Calculated properties

Within HSE06 hybrid DFT, tetragonal KLiO (#129) is found to have a V/N of 13.2 Å3/atom.

Within HSE06 hybrid DFT, rhombohedral NaRuPb2O6 (#146) (remark: doubtful: it relaxed to a cell whose proportions differ from the given one's by over 8%) is found to have a V/N of 14.0 Å3/atom.

Within Stillinger-Weber (force field), Cd3HgS4 (Amm2) is found to have a V/N of 24.9 Å3/atom.

Within DFT (PBEsol), tetragonal ordered In0.25Ga0.75N (#115) is found to have a V/N of 12.3 Å3/atom.

Within rev-vdW-DF2, monoclinic Sn2TaSe4Te2 (#12) is found to have a V/N of 28.1 Å3/atom.

When LiO (P63/mmc) is measured, the volume is 8.47 Å³/atom (diffraction). hexagonal LiO (#189) was studied in DFT (PBEsol), where its V/N equals 8.1 Å3/atom.

Within vdW-DF3-opt1, tetragonal WZn2Ag (#123) is found to have a V/N of 14.8 Å3/atom.

Within DFT (PBEsol), monoclinic PbMg2CdZn2Se6 (#8) is found to have a V/N of 25.8 Å3/atom.

Within MEAM (force field), hexagonal Si5C (#187) is found to have a V/N of 16.6 Å3/atom.

Within MACE-MPA-0 (machine-learned potential), monoclinic Y2ScAg3O6 (#12) is found to have a V/N of 16.2 Å3/atom.

monoclinic ordered Ge0.5Sn0.5S (#12) was studied in PET-OMat-S (machine-learned potential), where its V/N equals 22.8 Å3/atom.

Experiment gives LaCuS2 (P21/c) a volume of 20.86 Å³/atom (diffraction). LaCuS2 (P3m1) was studied in PBEsol+D3(BJ), where its V/N equals 20.9 Å3/atom.